We ran r²SCAN on Co4Ni5 [No. 139] and found that its net spin moment is 1.2 μ_B/atom.
When kagome Fe3Sn2 is calculated with r²SCAN, the mean atomic volume is 16 Å³ per atom.
We ran r²SCAN on a (1 1 0)-oriented surface of EuInN [No. 129] and found that its γ_surf is 0.4 J m⁻².
When 1T-titanium(IV) selenide is calculated with r²SCAN+D4, the bulk modulus is 33 GPa.
When alpha-YPS [No. 2] is calculated with r²SCAN, the self-trapped hole (STH) level above E_v is 2.34 eV and the E_ST (hole) is 0.99 eV.
We ran r²SCAN on PrFeCo4 [No. 187] and found that its bulk modulus is 135 GPa.
When CaTi2SnO6 [No. 38] is calculated with HSE06, the computed E_g (direct) is 2.99 eV, the computed electronic band gap E_g with SOC included is 2.99 eV, the ρ is 4.51 g cm⁻³ and the formation energy with respect to competing phases is 44 meV per atom.
When Hf4GaAlC2 [P-6m2] is calculated with r²SCAN, the ρ is 10.58 g cm⁻³, the formation energy with respect to competing phases is 27 meV per atom, the atomization energy per atom is 6.70 eV/atom and the DOS(E_F) is 0.27 per eV per atom.
We ran r²SCAN on Cd31NiSe32 [No. 2] and found that its ρ is 6.88 g cm⁻³, its formation energy with respect to competing phases is 109 meV per atom, its atomization energy per atom is 2.50 eV/atom and its DOS(E_F) is 0.00 per eV per atom.
We ran r²SCAN+rVV10 on IrGa15Si8Te8 [C2] and found that its computed E_g is 0.0 eV.
When the (0001) surface of CaSiH [R-3m] is calculated with RPBE, the E_ads(H) from RPBE is 0.17 eV.
We ran optB86b-vdW on chalcopyrite CdGeP2 [I-42d] and found that its net spin moment is 0.0 μ_B/atom.
We ran r²SCAN on Li2PtSb [F-43m] and found that its mean atomic volume is 16 Å³ per atom.
When AcMgGa2 [No. 62] is calculated with PBEsol, the bulk modulus is 59 GPa.
When BaYb2O4 [No. 62] is calculated with r²SCAN, the mean atomic volume is 15 Å³ per atom.
Experiment gives ZrS2 (P-3m1) a density of 3.87 g/cm³ (C6 (CdI2 type), 298 K) and a cohesive energy of 5.98 eV per atom (heats of formation). We ran r²SCAN+rVV10 on 1T-zirconium disulphide [No. 164] and found that its ρ is 3.76 g cm⁻³, its formation energy with respect to competing phases is -55 meV per atom and its atomization energy per atom is 5.84 eV/atom.
We ran PBEsol on a (10-10)-oriented surface of Zr5CuIn3 [No. 189] and found that its γ_surf is 1.6 J m⁻².
We ran r²SCAN on GdSnSbO6 [No. 149] and found that its bulk modulus is 153 GPa.
When La2Pd3Au4 [No. 69] is calculated with r²SCAN, the net spin moment is 0.0 μ_B/atom.
Experimentally, Sr2GeSe4 (Ama2) has a volume of 28.70 Å³/atom (diffraction). We ran r²SCAN on γ-Sr2GeSe4 and found that its mean atomic volume is 29 Å³ per atom.
We ran r²SCAN+rVV10 on ordered Mg0.8Cd0.2S [No. 156] and found that its mean atomic volume is 23 Å³ per atom.
We ran r²SCAN on a (1 0 1)-oriented surface of LaNiAl6 [No. 123] (spin-unpolarized) and found that its vacuum work function is 3.6 eV.
We ran r²SCAN on GaMo4Se4S4 [No. 216] and found that its computed E_g (direct) is 0.36 eV.
We ran r²SCAN on a (0 0 1)-oriented surface of Ca4Mn2O7 [No. 64] and found that its ionization energy is 4.6 eV.
We ran r²SCAN on bismuth titanate niobate [No. 4] and found that its net spin moment is 0.0 μ_B/atom.
We ran r²SCANh on Ag16Zn8TiSi7Se32 [I-4] and found that its mean atomic volume is 24 Å³ per atom.
We ran r²SCAN+rVV10 on a (1 1 0)-oriented surface of ordered Hf0.5Zr0.5Os [No. 225] and found that its γ_surf is 3.0 J m⁻².
When Ag6GeO4(SO4) [I41/amd] is calculated with r²SCANh, the computed E_g is 0.7 eV.
We ran HSE06+D3 on Ag2SnTeS2 [Cmc21] and found that its E_f is -0.2 eV/atom.
We ran r²SCAN+rVV10 on the point defect V_Sb^{0} in monoclinic silver antimony disulfide [No. 15] (antimony chemical potential at its upper limit) and found that its ΔE_f is 2.3 eV.
When beta-distrontium silicate is calculated with DD-r²SCANH with spin-orbit coupling, the energy by which the lowest direct gap exceeds the band gap with the DD-r2SCANH functional is 0.04 eV.
We ran r²SCAN+rVV10 on a (10-10)-oriented surface of ordered LaI1.5Cl1.5 [No. 174] and found that its χ (semilocal DFT) is 3.94 eV and its ionisation potential from a semi-local functional is 7.05 eV.